Simulation summary

AgAlO2 [P63/mmc], +1% uniaxial strain along [0001]
functional: r2SCAN
total energy per atom referenced to zero strain: 1.652 meV/atom
uniaxial stress (+ tensile, − compressive): 4.743 GPa

niobium palladium antimonide NbPd₆Sb [P4/mmm]
functional: PET-OMAD-S (machine-learned potential)
bulk elastic modulus: 177 GPa

AsS2 [C2/m]
functional: LDA
average volume per atom: 21 Å^3/atom

Li2HgGeS2Te2 [C2]
functional: PBEsol+D3(BJ)
average volume per atom: 24 Å^3/atom

CuHg2GaSe4 [I-42m]
functional: r2SCAN
min. optical phonon freq. at Γ (imag. as negative): 32.02 cm-1
directionally averaged lattice thermal conductivity κL at 300 K: 1.161 W/(m·K)
lattice contribution to the thermal conductivity normal to the c axis at 300 K: 1.357 W/(m·K)
isotopically pure lattice thermal conductivity κ_pure at 300 K, averaged over x, y and z: 1.168 W/(m·K)

PbSnSSe [P2/m], -1.5% uniaxial strain along [100], other dimensions held
functional: PBEsol
remark: without LO-TO splitting
highest Γ-point phonon frequency: 205 cm-1

SiBiTe₃ [P3̄1m]
functional: r2SCAN+D3(BJ)
theoretical Eg: 1.0 eV
expt.: SiBiTe3 (R-3): band gap 0.25 eV (infrared absorption edge)

magnesium mercury telluride MgHg₂Te₃ [P3m1]
functional: PET-OMAD-S (machine-learned potential)
average volume per atom: 34 Å^3/atom

ordered Zn₀.₂₅Cd₀.₇₅Te [P3m1]
functional: r2SCAN
average volume per atom: 34 Å^3/atom

intermetallic LaCuSn [F4̄3m]
functional: PET-OMAD-S (machine-learned potential)
remark: without LO-TO splitting
highest Γ-point phonon frequency: 148 cm-1

intermetallic ZrCoNiZn [F4̄3m], uniaxial strain ∥ [111]: +1%
functional: r2SCAN
remark: without LO-TO splitting
highest Γ-point phonon frequency: 235 cm-1

PdGaSn [F-43m]
functional: PBEsol
bulk elastic modulus: 98 GPa